First-principles data

Crystal; Space group; Case; Theory; Lattice constant c [angstrom]; Theoretical density [g/cm3]; Nearest-neighbor distance averaged over all atoms [angstrom]; Smallest first-neighbour distance of oxygen [angstrom]; Longest O bond length in the first coordination shell [angstrom]; Relative change in the (11-20) interplanar spacing [%]; expt.
rhombohedral LiNbO3; R3c; -1.2% biaxial strain parallel to (11-20); PBE; 13.85; 4.581; 1.918; 1.879; 2.294; 0.807; "unstrained LiNbO3 (R3c): a = 5.148, c = 13.848 Å (powder XRD); unstrained LiNbO3 (trigonal, R3c): density = 4.65 g/cm³"